Calculated properties

| Crystal | Space group | System | Theory | Volume [Å³ per atom] | expt. |
|---|---|---|---|---|---|
| BaCa3Sn2Sb4 | C2, monoclinic | pressurized to 4 GPa | SevenNet-l3i5 (machine-learned potential) | 29 | - |
| La6CoSn2 | P-62m, hexagonal | (0001) biaxial strain, ε = -0.75% | PET-OMat-S (machine-learned potential) | 31 | - |
| CsBe4As3 | P4/mmm, tetragonal | uniaxial strain ε = -1.5% along [001] | DFT-PBEsol | 18 | - |
| YbYO4 | Cm, monoclinic | - | DFT-r2SCAN | 12 | - |
| Fe2CoNi | P4/mmm, tetragonal | - | DFT-PBEsol | 11 | - |
| chalcopyrite zinc tin arsenide | I-42d, tetragonal | (001) biaxial strain, ε = -1.5% | N12 | 25 | unstrained ZnSnAs2 (I-42d): volume 25.04 Å³/atom (diffraction) |
| Ag5F4Cl | I4/m | - | DFT-r2SCAN | 16 | - |
| La4FeCuCo2Ge8 | Cm, monoclinic | (001) biaxial strain, ε = -1.5% | DFT-PBEsol | 19 | - |